DFT results

r2SCAN run on Ba4Ca3MgSi4 [Pm] finished: cell volume per atom = 32 A^3/atom
r2SCAN run on rock-salt lanthanum mononitride finished: cell volume per atom = 19 A^3/atom [expt.: volume 18.50 Å³/atom (diffraction)]